triclinic Sn2Au4Ag3 (P-1) / DFT (r2SCAN) / mean atomic volume: 18.8 Å³ per atom
tetragonal Rh3Ti2Mg (P4/mmm) / DFT (r2SCAN) / mean atomic volume: 14.8 Å³ per atom
monoclinic C6H5ClN4 (P2_1/c) / r2SCAN+rVV10 / mean atomic volume: 10.3 Å³ per atom; vs expt.: volume 11.13 Å³/atom (100 K, diffraction)
orthorhombic ordered YIn2.5Ga0.5 (Pbam) / DFT (r2SCAN) / mean atomic volume: 23.8 Å³ per atom
rhombohedral WB2 (R-3m) / DFT (r2SCAN) / mean atomic volume: 9.1 Å³ per atom; vs expt.: WB2 (P6/mmm): volume 8.03 Å³/atom (diffraction)
hexagonal ordered Ba0.5Sr0.5Pt4B (P6/mmm) / DFT (r2SCAN) / mean atomic volume: 17.0 Å³ per atom
triclinic C10H9FN2O4 (P-1) / r2SCAN+rVV10 / mean atomic volume: 8.8 Å³ per atom
monoclinic WCs2Cl2F4 (C2/m) / r2SCAN+U+rVV10 / mean atomic volume: 23.1 Å³ per atom
Mg3MnNi2 (Fd-3m) / DFT (r2SCAN) / mean atomic volume: 15.7 Å³ per atom
triclinic C38H32Cl4Si2 (P-1) / r2SCAN+rVV10 / mean atomic volume: 10.8 Å³ per atom
monoclinic Ga4ZnAg5 (C2/m) / DFT (r2SCAN) / mean atomic volume: 17.5 Å³ per atom
monoclinic FeCoGe2O6 (C2/c) / r2SCAN+U / mean atomic volume: 11.2 Å³ per atom
monoclinic Sm2Ce2C2I2Br3 (C2/m) / r2SCAN+rVV10 / mean atomic volume: 28.4 Å³ per atom
trigonal NbTa4Hf (P-3m1) / DFT (r2SCAN) / mean atomic volume: 18.6 Å³ per atom
rhombohedral Zn2Co3 (R-3m) / DFT (r2SCAN) / mean atomic volume: 11.8 Å³ per atom
tetragonal GaCoCu2 (P4/mmm) / DFT (r2SCAN) / mean atomic volume: 12.0 Å³ per atom
Ra2B2O5 (P-1) / DFT (r2SCAN) / mean atomic volume: 16.7 Å³ per atom
monoclinic AlNi8Fe2 (C2/m) / DFT (r2SCAN) / mean atomic volume: 11.0 Å³ per atom
tetragonal Sn2PdBaGe (I4mm) / DFT (r2SCAN) / mean atomic volume: 25.3 Å³ per atom
hexagonal Y4GaC2Bi (P-6m2) / DFT (r2SCAN) / mean atomic volume: 22.2 Å³ per atom
monoclinic PdSr2TeO6 (C2/m) / DFT (r2SCAN) / mean atomic volume: 13.8 Å³ per atom
monoclinic Mo3HfCs2O12 (C2/c) / DFT (r2SCAN) / mean atomic volume: 19.6 Å³ per atom; vs expt.: Mo3HfCs2O12 (Cc): volume 19.41 Å³/atom (diffraction)
tetragonal In2Pd9Mn (P4/mmm) / DFT (r2SCAN) / mean atomic volume: 15.6 Å³ per atom
BaMg3Sn3 (P21/m) / DFT (r2SCAN) / mean atomic volume: 29.8 Å³ per atom